Calculated properties

1. K2FeV2O7 in P-421m: r2SCAN+U G 18 GPa, E 46 GPa
2. monoclinic fergusonite LuNbO₄: DFT (r2SCAN) G 65 GPa, E 172 GPa
3. Cu32 Ga1 Ge3 Li16 Si12 in I4mm, tetragonal: DFT (r2SCAN) G 51 GPa, E 133 GPa
4. Mg2IrAg in P4/mmm: DFT (r2SCAN) G 46 GPa, E 119 GPa
5. CaLaAs2 in P63/mmc: DFT (r2SCAN) G 33 GPa, E 83 GPa
6. F2 Na1 O2 P1 in C2/c, monoclinic: r2SCAN+rVV10 G 9 GPa, E 22 GPa
7. hematite (Fe₂O₃): r2SCAN+U G 93 GPa, E 243 GPa [measured: shear modulus 91 GPa (hematite, 298 K), Young's modulus 228 GPa (298 K)]
8. Hf2 O1 S3 in P2₁/m, monoclinic: r2SCAN+rVV10 G 31 GPa, E 80 GPa
9. Co3 N11 Ti15 in P4/mmm, tetragonal: DFT (r2SCAN) G 151 GPa, E 376 GPa
10. Y6C2O2N in P-3m1: DFT (r2SCAN) G 56 GPa, E 144 GPa
11. ZnGaGeN3 in P21: DFT (r2SCAN) G 106 GPa, E 269 GPa
12. Si3N4 in R3c: DFT (r2SCAN) G 146 GPa, E 365 GPa [measured: Si3N4 (hexagonal): Young's modulus 310 GPa; Si3N4 (phase not stated): shear modulus 120 GPa (ceramic, hot-pressed, porosity below 0.1%)]